{"formula": "tetragonal CeCo2P2", "sg": "I4/mmm", "experiment": "a = 3.893 Å (300 K, neutron powder diffraction)", "xc": "GGA-PBEsol", "crystal density [g/cc]": 7.675, "mean nearest-neighbour distance [Å]": 2.381, "lattice parameter a [Å]": 3.835, "unit-cell edge length c [Å]": 9.414, "⟨d⟩ from the Ce site to its 20 NNs [Å]": 3.135}
{"formula": "tetragonal Hf2Zr2O", "sg": "P4/mmm", "xc": "r²SCAN", "crystal density [g/cc]": 9.969, "mean nearest-neighbour distance [Å]": 2.441, "lattice parameter a [Å]": 4.489, "unit-cell edge length c [Å]": 4.592, "⟨d⟩ from the O site to its 6 NNs [Å]": 2.262}
{"formula": "Ca3Mg2Cu2As4", "sg": "P-3m1", "xc": "r²SCAN", "crystal density [g/cc]": 4.227, "mean nearest-neighbour distance [Å]": 2.668, "lattice parameter a [Å]": 4.235, "unit-cell edge length c [Å]": 15.07, "average distance from the Ca site to the atoms in its nearest-neighbour shell [Å]": 3.116}
{"formula": "monoclinic ordered In0.25Al0.75P0.5Sb0.5", "sg": "Cm", "xc": "r²SCAN", "crystal density [g/cc]": 4.026, "mean nearest-neighbour distance [Å]": 2.469, "lattice parameter a [Å]": 13.77, "unit-cell edge length b [Å]": 4.195, "unit-cell edge length c [Å]": 7.266, "β (conventional cell) [degrees]": 99.78}
{"formula": "CsYIn2I6", "sg": "R3", "xc": "r²SCAN", "crystal density [g/cc]": 4.048, "mean nearest-neighbour distance [Å]": 3.198, "lattice parameter a [Å]": 8.636, "unit-cell edge length c [Å]": 23.11, "mean separation ⟨d⟩ between indium and its 6 closest neighbors [Å]": 3.472}
{"formula": "trigonal H2Sb2ZrO6", "sg": "P-3m1", "xc": "HSE06+D3", "crystal density [g/cc]": 4.072, "mean nearest-neighbour distance [Å]": 1.812, "lattice parameter a [Å]": 5.972, "⟨d⟩ from the Sb site to its 4 NNs [Å]": 1.812}
{"formula": "tetragonal Ag2CdSiS4", "sg": "I-42m", "xc": "r²SCAN", "crystal density [g/cc]": 4.513, "mean nearest-neighbour distance [Å]": 2.295, "lattice parameter a [Å]": 5.550, "unit-cell edge length c [Å]": 11.57, "⟨d⟩ from the Cd site to its 4 NNs [Å]": 2.568}
{"formula": "monoclinic PbB2Se2S2", "sg": "C2", "xc": "r²SCAN", "crystal density [g/cc]": 5.127, "mean nearest-neighbour distance [Å]": 2.139, "lattice parameter a [Å]": 8.956, "unit-cell edge length b [Å]": 7.424, "unit-cell edge length c [Å]": 5.331, "β (conventional cell) [degrees]": 124.5}
{"formula": "Fr2TlInI3Br", "sg": "Pm", "xc": "GGA-PBEsol", "crystal density [g/cc]": 5.425, "mean nearest-neighbour distance [Å]": 3.483, "lattice parameter a [Å]": 8.804, "unit-cell edge length b [Å]": 5.079, "unit-cell edge length c [Å]": 8.890, "β (conventional cell) [degrees]": 109.3}
{"formula": "orthorhombic Sn2CN4", "sg": "Aea2", "xc": "r²SCAN", "crystal density [g/cc]": 3.810, "mean nearest-neighbour distance [Å]": 1.673, "lattice parameter a [Å]": 6.242, "unit-cell edge length b [Å]": 15.13, "unit-cell edge length c [Å]": 5.639, "⟨d⟩ from the Sn site to its 4 NNs [Å]": 2.027}
{"formula": "CoAuIn", "sg": "Imma", "xc": "GGA-PBEsol", "crystal density [g/cc]": 11.55, "mean nearest-neighbour distance [Å]": 2.598, "lattice parameter a [Å]": 5.539, "unit-cell edge length b [Å]": 6.510, "unit-cell edge length c [Å]": 5.910, "⟨d⟩ from the Co site to its 10 NNs [Å]": 2.632}
{"formula": "hexagonal ZrRuGa", "sg": "P-62m", "xc": "r²SCAN", "crystal density [g/cc]": 8.811, "mean nearest-neighbour distance [Å]": 2.619, "lattice parameter a [Å]": 7.073, "unit-cell edge length c [Å]": 3.420, "⟨d⟩ from the Zr site to its 13 NNs [Å]": 2.977}
{"formula": "trigonal SrCa2Mg6N6", "sg": "P-31m", "xc": "r²SCAN", "crystal density [g/cc]": 3.255, "mean nearest-neighbour distance [Å]": 2.214, "lattice parameter a [Å]": 6.166, "unit-cell edge length c [Å]": 6.162, "mean separation ⟨d⟩ between strontium and its 6 closest neighbors [Å]": 2.671, "mean separation ⟨d⟩ between calcium and its 6 closest neighbors [Å]": 2.649}
{"formula": "Sr3CaCl8", "sg": "I4/mmm", "xc": "HSE", "crystal density [g/cc]": 2.917, "mean nearest-neighbour distance [Å]": 2.969, "lattice parameter a [Å]": 6.938, "unit-cell edge length c [Å]": 13.87, "⟨d⟩ from the Cl site to its 10 NNs [Å]": 3.283}
{"formula": "HfSi2C3", "sg": "Pmm2", "xc": "HSE", "crystal density [g/cc]": 6.228, "mean nearest-neighbour distance [Å]": 1.940, "lattice parameter a [Å]": 3.211, "unit-cell edge length b [Å]": 9.750, "unit-cell edge length c [Å]": 4.611, "⟨d⟩ from the Hf site to its 4 NNs [Å]": 2.120}
{"formula": "monoclinic Ba2Sr2AsSbCl2", "sg": "P2/m", "xc": "HSE", "crystal density [g/cc]": 4.067, "mean nearest-neighbour distance [Å]": 3.224, "lattice parameter a [Å]": 7.926, "unit-cell edge length b [Å]": 4.761, "unit-cell edge length c [Å]": 8.213, "β (conventional cell) [degrees]": 109.1}